Simulation summary

We ran DFT-PBEsol on tetragonal BiOBr (remark: the highest of several in any direction) and found that its longitudinal optical phonon frequency at the Γ point is 508 cm^-1.
We ran r2SCAN+rVV10 on stibnite Sb2S3 (space group Pnma) and found that its isotropic modulus of rigidity is 16.8 GPa, its polycrystalline Young's modulus E is 42.2 GPa, its isotropic Poisson's ratio is 0.254, its C11 is 33.2 GPa, its C12 is 16.7 GPa and its C13 is 12.9 GPa.
When the europium indium arsenide EuIn2As2 (space group P6_3/mmc) is calculated with revPBE, the μ_spin(Eu) is 6.82 μ_B.
We ran hybrid DFT (HSE06) on orthorhombic Ag8SiS6 and found that its V/N is 20.3 A^3/atom. When it is measured, the volume is 19.59 Å³/atom (diffraction).